Task: estimate the DFT-PBE result for MgZn3O4 in Cm (Cm order with 46% unlike pairs).
Answer: formation energy -1.75 eV/atom

Q: What does PET-OMAD-S (machine-learned potential) give for WV2 in Fd-3m?
A: The longitudinal speed of sound in a polycrystal is 5.443 km/s, the transverse speed of sound in a polycrystal is 2.690 km/s and the elastic Debye temperature is 375.3 K.

Q: What does optB86b-vdW+U give for PbCd2SeTe2 in Cm?
A: The computed band gap is 0.80 eV.

Task: estimate the revPBE result for ordered Si0.5Sn0.5 in P3m1.
Answer: density of states within about 0.2 eV of the Fermi level 0.163 states/eV per atom

Q: What does PET-MAD-S 1.6 (machine-learned potential) give for rock-salt CdSe?
A: The volume is 22.9 Å³/atom.
In experiments on CdSe (P63mc), the volume is 28.05 Å³/atom (diffraction).

Q: What does HSE06@PBE give for SiGeO4 in Cmmm (-2.25% biaxial strain in the (001) plane, other dimensions held)?
A: The computed band gap is 5.68 eV.

Task: estimate the DFT-PBE result for CrCuSeTe in P3m1.
Answer: density of states within about 0.2 eV of the Fermi level 0.231 states/eV per atom, mean Fermi velocity 3.274 10⁵ m/s, spin polarisation near the Fermi level 66.75 % and largest spin moment on one atom 2.897 μB

Q: What does DFT-HSE06 give for the hafnium vanadium nitride Hf2VN3 in P2_1/m?
A: The net magnetic moment is 0.35 μB/atom.

Q: What does WC give for chalcopyrite ZnSiAs2 in I-42d?
A: The computed smallest direct gap is 1.104 eV.
When it is measured, the smallest direct gap is 2.13 eV (chalcopyrite, 300 K, A transition, pseudodirect material).

Task: estimate the DFT-PBEsol result for InAl2N3 in Cc (+0.75% biaxial strain in the (010) plane).
Answer: mean electron effective mass 0.23 m_e

Task: estimate the DFT (LDA) result for LiSbO2 in P4mm (+1.6% strain along the [110] axis, no transverse cell relaxation).
Answer: energy relative to the unstrained cell 2.288 meV/atom and uniaxial stress, positive in tension 3.497 GPa

Task: estimate the DFT-r2SCAN result for SnSi2O6 in C222 (at the lattice parameters of GeSi2O6) (remark: doubtful).
Answer: hole mass (harmonic mean over directions) 2.042 m_e

Task: estimate the DFT (LDA) result for NaTl-type LiCd in Fd-3m.
Answer: density of states within about 0.2 eV of the Fermi level 0.308 states/eV per atom and mean Fermi velocity 10.72 10⁵ m/s

Task: estimate the DFT-r2SCAN result for Nb2Mo4IrPt intermetallic in Pm (ε_[010] = -0.8%, uniaxial).
Answer: volume 15.9 Å³/atom

Task: estimate the PBE+D3(BJ) result for CuSnO2 in I4mm (remark: without LO-TO splitting).
Answer: highest zone-center phonon frequency 493 cm-1

Task: estimate the revPBE result for MnCoNi2 intermetallic in F-43m.
Answer: density of states within about 0.2 eV of the Fermi level 1.393 states/eV per atom, mean Fermi velocity 1.543 10⁵ m/s, spin polarisation near the Fermi level -60.11 % and largest spin moment on one atom 3.166 μB

Task: estimate the rVV10 result for the iron bromide FeBr3 in R-3.
Answer: volume 27.1 Å³/atom

Q: What does MACE-MPA-0 (machine-learned potential) give for the potassium yttrium cobalt oxide KYCoO3 in Imm2 (remark: without LO-TO splitting)?
A: The highest zone-center phonon frequency is 497 cm-1.

Q: What does DFT-r2SCAN give for the lead zirconium titanium oxide Pb2ZrTiO6 in Pmm2 (remark: doubtful: it includes the strain energy of another functional's geometry)?
A: The formation energy is -2.68 eV/atom.

Q: What does DFT-PBEsol give for Li2VSe2 in P-4m2?
A: The density of states within about 0.2 eV of the Fermi level is 0.460 states/eV per atom, the spin polarisation near the Fermi level is 94.49 % and the largest spin moment on one atom is 2.482 μB.

Q: What does DFT-PBEsol give for the aluminum nickel nitride Al3NiN in Pm-3m (remark: doubtful)?
A: The density of states within about 0.2 eV of the Fermi level is 0.263 states/eV per atom.

Task: estimate the DFT-r2SCAN result for KMgSb in P4/nmm.
Answer: lowest optical phonon at the zone centre (negative if imaginary) 79.40 cm⁻¹

Q: What does DFT-PBEsol give for Al2PAs in R3m (at 6 GPa)?
A: The lattice constant a is 3.856 Å, the lattice constant c is 18.89 Å, the density is 3.273 g/cm³, the mean distance to the nearest neighbour is 2.342 Å, the shortest distance from P to its first shell of neighbours is 2.321 Å and the longest distance from P to its first shell of neighbours is 2.342 Å.

Q: What does DFT-PBE give for the tungsten molybdenum oxide W2MoO9 in Cmmm?
A: The volume is 14.0 Å³/atom.